Calculated properties

1. double perovskite Sr$_{2}$CrWO$_{6}$: r2SCAN meta-GGA largest atomic moment 2.15 μB, magnetisation 0.19 T, size of the spin polarisation at Fermi level 100 %, lead of parallel spins over the best other order 234 meV per magnetic atom
2. Li-Ba-Zn compound Li$_{4}$BaZn (space group P$\bar{3}$m1): r2SCAN meta-GGA largest atomic moment 0.06 μB, magnetisation 0.02 T, size of the spin polarisation at Fermi level 4 %, lead of parallel spins over the best other order 28.9 meV per magnetic atom
3. barium samarium nickel oxide (BaSm$_{2}$NiO$_{5}$) (space group Immm): r2SCAN meta-GGA (remark: 4f moments left out) largest atomic moment 1.55 μB, magnetisation 0.00 T, lead of parallel spins over the best other order -82 meV per magnetic atom
4. LaScGe (space group I4/mmm): r2SCAN meta-GGA largest atomic moment 0.26 μB, size of the spin polarisation at Fermi level 61 %
5. LiCaSi (space group Immm): r2SCAN meta-GGA largest atomic moment 0.08 μB, magnetisation 0.07 T, size of the spin polarisation at Fermi level 31 %, lead of parallel spins over the best other order 22 meV per magnetic atom
6. CrSiTe3 (space group P-31m): r2SCAN+rVV10 largest atomic moment 3.21 μB, magnetisation 0.00 T, lead of parallel spins over the best other order -2 meV per magnetic atom; vs measured: CrSiTe3 (rhombohedral van der Waals layered, R-3): ordered moment 2.8 μB (single crystal, for Cr, 2 K, isothermal magnetization); CrSiTe3 (layered van der Waals honeycomb, R-3): saturation moment per atom 0.6 μB (single crystal, 2 K, isothermal magnetization)
7. Zr$_{2}$Te$_{3}$I (space group P3m1): rev-vdW-DF2 (remark: the magnetic order is undecided) largest atomic moment 0.25 μB, magnetisation 0.03 T, size of the spin polarisation at Fermi level 19 %, lead of parallel spins over the best other order 0.0 meV per magnetic atom
8. lead nickel oxide (PbNi$_{3}$O$_{6}$) (space group R3): r2SCAN+U largest atomic moment 1.69 μB, magnetisation 0.00 T, lead of parallel spins over the best other order -2 meV per magnetic atom
9. Ca3In (space group Pm-3m): r2SCAN meta-GGA largest atomic moment 0.23 μB, magnetisation 0.07 T, size of the spin polarisation at Fermi level 35 %
10. titanium molybdenum antimonide (Ti$_{4}$MoSb) (space group P$\bar{3}$m1): r2SCAN meta-GGA largest atomic moment 1.03 μB, magnetisation 0.00 T, size of the spin polarisation at Fermi level 0.0 %
11. Cr2S3 (space group C2/m): r2SCAN meta-GGA largest atomic moment 2.80 μB, magnetisation 0.00 T, lead of parallel spins over the best other order -20.4 meV per magnetic atom; vs measured: Cr2S3 (β, R-3): ordered moment 1.36 μB (for Cr, 4.2 K, Cr II site)
12. MgAlCrO$_{4}$ spinel (space group Imma): r2SCAN+U largest atomic moment 2.44 μB, magnetisation 0.00 T, lead of parallel spins over the best other order -16 meV per magnetic atom
13. Ba-Rh-Au compound Ba$_{2}$Rh$_{3}$Au (space group R$\bar{3}$m): r2SCAN+rVV10 largest atomic moment 0.36 μB, magnetisation 0.00 T, size of the spin polarisation at Fermi level 0.0 %, lead of parallel spins over the best other order -11.5 meV per magnetic atom
14. Mn$_{3}$SbN (space group P$\bar{4}$m2): r2SCAN meta-GGA largest atomic moment 3.78 μB, magnetisation 0.00 T, size of the spin polarisation at Fermi level 0.0 %, lead of parallel spins over the best other order -338 meV per magnetic atom; vs measured: Mn3SbN (T1 tetragonal (c/a > 1), P4/mmm): ordered moment 4.3 μB (for Mn, Mn(I,II) sites, total moment, neutron diffraction)
15. nickel platinum tin telluride (Ni$_{5}$PtSnTe$_{2}$) (space group I4mm): r2SCAN meta-GGA (remark: the magnetic order is undecided) largest atomic moment 0.18 μB, magnetisation 0.00 T, size of the spin polarisation at Fermi level 0.0 %, lead of parallel spins over the best other order 0.0 meV per magnetic atom
16. Fe3Sn (space group Pm-3m): r2SCAN meta-GGA largest atomic moment 2.81 μB, magnetisation 1.65 T, size of the spin polarisation at Fermi level 14 %; vs measured: Fe3Sn (D0_19, P63/mmc): ordered moment 2.27 μB (for Fe, 77 K); Fe3Sn (P63/mmc): saturation magnetisation 1.48 T (300 K)